r²SCAN+rVV10 predicts that Mg1 Ru2 Sb1 [Fm3̄m, cubic] has a bulk modulus K of 193 GPa. r²SCAN+rVV10 predicts that zinc diphosphide [C2/c, monoclinic] has a bulk modulus K of 85 GPa. Experimentally, ZnP2 (P43212) has a bulk modulus of 62.91 GPa (listed as experimental). r²SCAN+rVV10 gives Lu3HgSn6 [Cmmm] a bulk modulus K of 71 GPa. r²SCAN+D4 gives Zn8MoP8Se7S16 [Cm] a bulk modulus K of 24 GPa. r²SCAN gives Li1 Mg24 Ni7 O32 [P4/mmm, tetragonal] a bulk modulus K of 174 GPa. r²SCAN predicts that Cu1 Ni6 Zr2 [C2/m, monoclinic] has a bulk modulus K of 190 GPa. r²SCAN+U+rVV10 predicts that tetragonal strontium nickel tungstate has a bulk modulus K of 160 GPa. r²SCAN predicts that Ba8GaRh7F40 [P-1] has a bulk modulus K of 56 GPa. r²SCAN predicts that Mn16 Ni1 Rh15 Si16 [Cm, monoclinic] has a bulk modulus K of 155 GPa. r²SCAN gives YScIr3Al [R3m] a bulk modulus K of 176 GPa. r²SCAN gives rock salt scandium nitride (no spin) a bulk modulus K of 213 GPa. Experiment gives ScN (Fm-3m) a bulk modulus of 221 GPa (powder, synchrotron XRD in a diamond anvil cell to 53.9 GPa). r²SCAN predicts that Ga1 N1 Zr3 [Cmcm, orthorhombic] has a bulk modulus K of 153 GPa.